Computed values

At the r2SCAN+rVV10 level, the Ti-Bi compound Ti3Bi in P4/mmm shows a V/N of 18.7 Å3/atom. At the DFT-PBE level, NaSmSe2 in R-3m shows a V/N of 27.1 Å3/atom. At the DFT-r2SCAN level, AlRh4FeSc2B2 in P4/mbm shows a V/N of 12.6 Å3/atom. At the DFT-r2SCAN level, Ag2RuAsO6 in P1 shows a V/N of 12.4 Å3/atom. According to DFT-PBE, the Ti-Cu compound Ti3Cu in Pm-3n has a V/N of 15.6 Å3/atom. As measured, Ti3Cu (P4/mmm) has a volume of 15.53 Å³/atom (diffraction). At the DFT-HSE06 level, antiperovskite SnSr3O shows a V/N of 27.3 Å3/atom. At the r2SCAN+U level, Fe2TiO6 in P312 shows a V/N of 9.9 Å3/atom. According to r2SCAN+rVV10, As2SeS2 in P21/c has a V/N of 24.5 Å3/atom. According to DFT-r2SCAN, BaAg2GeTe4 in I222 has a V/N of 33.2 Å3/atom. At the DFT-r2SCAN level, Na2Tl4C3O9 in Cm shows a V/N of 16.6 Å3/atom. According to DFT-r2SCAN, KNa2Sb (potassium sodium antimonide) in Fm-3m has a V/N of 28.7 Å3/atom. At the HSE06+D3 level, ZnGa2SiSb4 in I-4 shows a V/N of 27.0 Å3/atom. At the r2SCAN+rVV10 level, Pa3Ni3Sb4 (protactinium nickel antimonide) in I-43d (treated as non-magnetic) shows a V/N of 20.4 Å3/atom. According to DFT-r2SCAN, ScNiGe2 in Immm has a V/N of 16.1 Å3/atom. At the DFT-PBE level, half-Heusler LiAlSn in F-43m shows a V/N of 22.4 Å3/atom. At the DFT-r2SCAN level, Fe2B7 (iron boride) in C2/m shows a V/N of 7.3 Å3/atom. At the optB86b-vdW level, CsAgBr2 in Cmcm shows a V/N of 33.2 Å3/atom. Experimentally, it has a volume of 33.86 Å³/atom (diffraction). At the DFT-r2SCAN level, La3FeGe5 in C2/m shows a V/N of 23.4 Å3/atom. According to DFT-r2SCAN, BaTiSe3 (barium titanium selenide) in Cmc21 has a V/N of 26.4 Å3/atom. According to DFT-r2SCAN, Mn2Fe2NiZn in P4/nmm has a V/N of 12.5 Å3/atom. At the DFT-PBE level, PbPdF6 (lead palladium fluoride) in R-3 shows a V/N of 16.4 Å3/atom. According to r2SCAN+U, CsBiFe2O5 (cesium bismuth iron oxide) in Pmc21 has a V/N of 15.6 Å3/atom. At the DFT-r2SCAN level, TaV3P4 (tantalum vanadium phosphide) in P-3m1 shows a V/N of 13.9 Å3/atom. According to r2SCAN+U, Ca2Fe2O5 in P21/m has a V/N of 12.2 Å3/atom. Experiment gives Ca2Fe2O5 (Pnma) a volume of 12.46 Å³/atom (300 K, diffraction).